First-principles data

| crystal | space group | case | observed | theory | remark | result |
|---|---|---|---|---|---|---|
| MgZn₃Te₄ | P3m1 | in the unit cell of CdZn₃Te₄ | - | DFT-PBE | - | hole mass (harmonic mean over directions) 0.240 m_e |
| ZrSnTe₄ | - | two-dimensional (2D) nanosheet, uniaxial strain of +2.4% parallel to the shortest primitive vector | - | DFT-PBE | - | work function 5.18 eV |
| LaIn₃ | Pm3̄m | - | - | PBE+D3 | - | bulk modulus 53 GPa |
| ZrSi₂C₂Sn | P3m1 | - | - | DFT-PBEsol | - | density 5.164 g/cm³; mean distance to the nearest neighbour 2.045 Å; lattice constant a 3.214 Å; lattice constant c 10.43 Å; mean distance from the Zr site to its 3 nearest neighbours 2.776 Å |
| PtCoSi | P6₃/mmc | - | - | DFT-PBE | - | formation energy -0.39 eV/atom |
| Cs₂Au₂Br₅F | Fmm2 | - | - | PBE+D3 | - | hole mass (harmonic mean over directions) 0.248 m_e |
| NiO | P4/nmm | - | NiO (Fm-3m): volume = 9.11 Å³/atom (diffraction) | DFT (LDA) | doubtful | volume 9.5 Å³/atom |
| ScInO₃ | R3c | +0.5% (101̄0) biaxial strain | - | DFT-PBEsol | - | volume 12.2 Å³/atom |